Calculated properties

CsBi [P4/mmm, no. 123] | PBEsol | volume: 38.0 Å³/atom
tetragonal zirconium dihydride, external pressure of 16 GPa | r²SCAN | resistivity from phonons at 300 K (in the basal plane): 9.839 μΩ cm | resistivity from phonons at 300 K (along c): 9.670 μΩ cm | electron-phonon coupling constant λ: 0.178 | electrons' mean free path at 300 K: 20.78 nm
Cr3W [Fm-3m, no. 225] | PET-OMAD-S (machine-learned potential) | transverse speed of sound in a polycrystal: 2.939 km/s | elastic Debye temperature: 424.4 K
B2PSb [P-4m2] | GW (G0W0 from PBEsol) | computed band gap: 1.12 eV
hcp zinc | r²SCAN (remark: doubtful) | mean Fermi velocity: 15.43 10⁵ m/s
B2 RuAl [Pm-3m] | PW91 | volume: 13.7 Å³/atom; vs experiment: volume = 13.39 Å³/atom (diffraction)
half-Heusler HfPtGe [F-43m, no. 216] | GW (G0W0 from PBE) | computed band gap: 1.48 eV
AlB2-type yttrium diboride, external pressure of 6 GPa | BLYP | volume: 12.0 Å³/atom; vs experiment: YB2 (P6/mmm) at ambient pressure: volume = 12.12 Å³/atom (diffraction)
perovskite potassium magnesium fluoride, external pressure of 3 GPa | PBEsol+D3(BJ) | volume: 11.9 Å³/atom; vs experiment: KMgF3 (Pm-3m) at ambient pressure: volume = 12.70 Å³/atom (diffraction)
TiSiO4 [Cmmm] | SevenNet-l3i5 (machine-learned potential) | bulk modulus: 222 GPa
alpha-tin [Fd-3m, no. 227], biaxial ε_∥ = +1%, (001) plane | r²SCAN (remark: without LO-TO splitting) | highest zone-center phonon frequency: 186 cm-1; vs experiment: Sn (alpha (diamond cubic), Fd-3m): highest zone-centre phonon = 196.7 cm⁻¹ (film, 300 K, Raman mapping)
infinite-layer CaCuO2, external pressure of 20 GPa | PBEsol (remark: without LO-TO splitting) | highest zone-center phonon frequency: 705 cm-1; vs experiment: CaCuO2 (infinite-layer, P4/mmm): highest zone-centre phonon = 573 cm⁻¹ (film, 300 K, infrared reflectivity)
Li8PbO6 [R-3] | GLLB-SC | mean electron effective mass: 0.82 m_e
ScAu2 [I4/mmm] | PBEsol | elastic constant C13: 102.1 GPa | elastic constant C33: 257.9 GPa | elastic constant C44: 64.29 GPa | Poisson's ratio (Hill average): 0.329
BAl2P2As [I-4m2, no. 119] | SCAN | formation energy: -0.34 eV/atom
TaRuRhTi [P4mm, no. 99] | r²SCAN | volume: 15.1 Å³/atom
WMo3 [P4/mmm] | PET-OMAD-S (machine-learned potential) | shear modulus (Hill average): 100.1 GPa | Young's modulus (Hill average): 267.2 GPa | elastic constant C11: 433.0 GPa | elastic constant C12: 187.3 GPa | elastic constant C13: 186.4 GPa | elastic constant C33: 434.3 GPa
Hg3Sb2 [P-3m1, no. 164] | r2SCAN+D4 | density of states within about 0.2 eV of the Fermi level: 0.404 states/eV per atom
gamma-TiCu, biaxial ε_∥ = -2.4%, (110) plane | SevenNet-0 (machine-learned potential) | volume: 14.1 Å³/atom; vs experiment: unstrained TiCu (P4/nmm): volume = 14.22 Å³/atom (diffraction)
blue gold (AuIn2) | RPBE | volume: 26.5 Å³/atom; vs experiment: volume = 22.91 Å³/atom (diffraction)
cubic perovskite CsHgF3 [Pm-3m], at 10 GPa | r²SCAN | mean electron effective mass: 0.35 m_e
GaAl2N3 [P3m1], -3% biaxial strain in the (0001) plane, other dimensions held | PBEsol | energy relative to the unstrained cell: 34.07 meV/atom | mean in-plane stress, positive in tension: -17.37 GPa
WGeTi [I4mm, no. 107] | SevenNet-l3i5 (machine-learned potential) | shear modulus (Hill average): 70.52 GPa | Young's modulus (Hill average): 189.3 GPa | elastic constant C11: 248.8 GPa | elastic constant C12: 179.0 GPa | elastic constant C13: 154.8 GPa | elastic constant C33: 333.7 GPa
ScAuGe [P63mc, no. 186], biaxial ε_∥ = -1.5%, (0001) plane | PBEsol | energy relative to the unstrained cell: 7.270 meV/atom | mean in-plane stress, positive in tension: -4.358 GPa
cubic lithium sulfide | SCAN | lowest optical phonon at the zone centre (negative if imaginary): 320.3 cm⁻¹
AlB2N3 [I-4m2, no. 119], biaxial ε_∥ = +0.5%, (100) plane | PBEsol | lattice constant c: 11.98 Å | density: 3.417 g/cm³ | mean distance to the nearest neighbour: 1.649 Å | shortest distance from B to its first shell of neighbours: 1.608 Å | longest distance from B to its first shell of neighbours: 1.625 Å | strain normal to the (100) plane: -0.153 %
B2 CaCd [Pm-3m] | r²SCAN | volume: 27.8 Å³/atom
8H-silicon carbide, initialized in form 2 of P63mc | r²SCAN | energy relative to the P63mc (form 1) structure: 0.07 meV/atom
ordered W0.5Mo0.5Ge2 [P4/mmm, no. 123] | PET-OMat-S (machine-learned potential) | formation energy: -0.03 eV/atom
MgGa2GeN4 [I-4, no. 82] | PBEsol | mean electron effective mass: 0.19 m_e
AlBN2 [P-4m2, no. 115], biaxial ε_∥ = -2%, (110) plane | PBEsol | volume: 7.9 Å³/atom
WVC2 [P-6m2] | PBEsol | phonon-limited resistivity at 300 K: 12.5 μΩ cm